formula, symmetry, case, theory, remark, result, experiment
ordered Sn0.125Si0.375Ge0.5, "Amm2, orthorhombic", -, GGA-PBE, -, cell length a 4.065 Å; cell parameter along the b axis 8.149 Å; c-axis lattice parameter 11.54 Å; calculated density 4.289 g/cm³; mean nearest-neighbour (NN) spacing 2.457 Å, -
ReRhPdSn, "F-43m, cubic", at 15 GPa, GGA-PBEsol, -, theoretical electronic band gap 0.00 eV, -
10H-SiC, "P3m1, trigonal", -2% uniaxial strain along [0001], GGA-PBEsol, -, theoretical electronic band gap 1.78 eV, "unstrained SiC (phase not stated): band gap 2.3 eV (298 K, one of two polymorphs)"
HfSi4C5, "P3m1, trigonal", -, GGA-PBEsol, -, effective mass of electrons 0.66 mₑ, -
Sc3GaO6, "R3, rhombohedral", +3% biaxial strain in the (11-20) plane, r²SCAN, -, volume 11.6 Å³/atom, -
ZrTiO4, I-4m2, "+1.6% biaxial strain in the (001) plane, other dimensions held", PET-OMAD-S (machine-learned potential), -, energy relative to the unstrained structure 8.747 meV per atom; average of the two in-plane principal stresses (tension taken as positive) 6.596 GPa, -
scheelite-type HfGeO4, -, -3% biaxial strain in the (001) plane, PET-OMAD-S+D3(BJ) (machine-learned potential), -, volume 9.7 Å³/atom, unstrained HfGeO4 (I41/a): volume 10.34 Å³/atom (diffraction)
ordered Cs0.5Na0.5Cl, "R-3m, rhombohedral", -1.5% biaxial strain in the (0001) plane, HSE06@PBE, -, theoretical minimum direct band gap 5.889 eV, -
ZrTi3Si4, Pmmm, -, TPSS, -, DOS within ~0.2 eV of EF 0.553 states/eV per atom, -
Mo2N, "P63/mmc, hexagonal", -, RPBE, -, DOS within ~0.2 eV of EF 0.819 states/eV per atom, -
La2Cl3I3, Amm2, +0.75% uniaxial strain along [100], PBE+D3(BJ), -, static dielectric constant κ 11.6, -
Ti3Co3GeSi2, "P-62m, hexagonal", +0.8% biaxial strain in the (0001) plane, MACE-MPA-0 (machine-learned potential), -, energy relative to the unstrained structure 0.878 meV per atom; average of the two in-plane principal stresses (tension taken as positive) 1.296 GPa, -
cubic BaTiO3, Pm-3m, started as Pmmm, GGA-PBE, -, theoretical electronic band gap 1.74 eV, "band gap 3.41 eV (thermal gap from high-temperature equilibrium conductivity (above 600 C), conductivity minimum vs PO2)"
Ag2CuIn3Sn2, Pm, -, PET-OMAD-S (machine-learned potential), -, Voigt–Reuss–Hill shear modulus 14.36 GPa; VRH Young's modulus 39.87 GPa, -
Cu6InSn, "P4/mmm, tetragonal", +0.5% biaxial strain in the (001) plane, PBE+D3(BJ), doubtful, energy relative to the unstrained structure 0.415 meV per atom, -
SiO2, P6222, +3% biaxial strain in the (0001) plane, BKS (force field), -, volume 14.1 Å³/atom, unstrained SiO2 (P6222): volume 13.23 Å³/atom (diffraction)